Computed values

[HSE] perovskite CaZrS3 (Pnma): computed band gap = 2.02 eV
[r²SCANh] Ca7MgPd8Te8O48 (P-3): computed band gap = 3.23 eV
[GW (G0W0@r²SCAN)] Li2BaSnS4 (I-42m), start: r²SCAN: computed band gap = 4.33 eV; vs expt.: band gap 3.07 eV (tetragonal)
[HSE] MgHg4Te5 (I-4m2): computed band gap = 0.49 eV
[r²SCAN+U+rVV10] Na2LiNi3O6 (P-1): computed band gap = 0.65 eV
[r²SCAN+rVV10] MgAuZn (Cmcm): computed band gap = 0.00 eV
[HSE] Bi6WO12 (R-3): computed band gap = 3.40 eV
[HSE] CrSCl (Pmmn): computed band gap = 1.88 eV
[HSE] ScZr4N (C2/c): computed band gap = 0.00 eV
[HSE] LaCd3As3 (Ama2): computed band gap = 0.96 eV
[HSE] CdSn2As2 (R-3m): computed band gap = 0.00 eV
[HSE] Mg2ZnTe3 (Cmc21): computed band gap = 3.02 eV
[r²SCAN] NdVO3 (Pnma) (remark: 4f levels left out): computed band gap = 0.63 eV
[DD-r²SCANH] NaNd5Se8 (I-4) (remark: 4f levels left out): computed band gap = 2.56 eV
[HSE] ReBe16Sn15As32 (P-4): computed band gap = 0.89 eV
[r²SCANh] Zn16Nb7PN24 (Pm): computed band gap = 3.08 eV
[QSGW] monoclinic ZrO2 (P21/c): computed band gap = 6.67 eV; vs expt.: band gap 5.5 eV
[HSE] Ca2MgWO6 (P21/c): computed band gap = 4.94 eV
[HSE] Er2CuGe4O12 (P-1) (remark: 4f levels left out): computed band gap = 4.30 eV
[r²SCANh] Zn8SnSi7Sb4As12 (P1): computed band gap = 1.43 eV
[HSE] GeBrF (Pnma): computed band gap = 4.21 eV
[r²SCAN+rVV10] InSiS3 (P-31m): computed band gap = 1.61 eV
[r²SCAN+rVV10] MgRhSi (Pnma): computed band gap = 0.00 eV
[r²SCAN+rVV10] Cs2SeS (P21/c): computed band gap = 2.05 eV
[r²SCAN] V6CrSi (Pm-3): computed band gap = 0.00 eV
[HSE] MgNi7C32O32 (R3): computed band gap = 0.00 eV
[r²SCAN] Y6WO12 (R-3): computed band gap = 3.49 eV
[r²SCAN] Hf6Fe16Si7 (Cm), without spin polarization: computed band gap = 0.00 eV
[r²SCAN] monticellite (CaMgSiO4) (Pnma): computed band gap = 5.48 eV
[r²SCAN+rVV10] TiRh2Cu (Fm-3m): computed band gap = 0.00 eV
[G0W0 with spin-orbit coupling] AgZn2AlS4 (I-42m): computed band gap = 3.39 eV
[r²SCAN+rVV10] GeSb4S8 (F-43m): computed band gap = 1.05 eV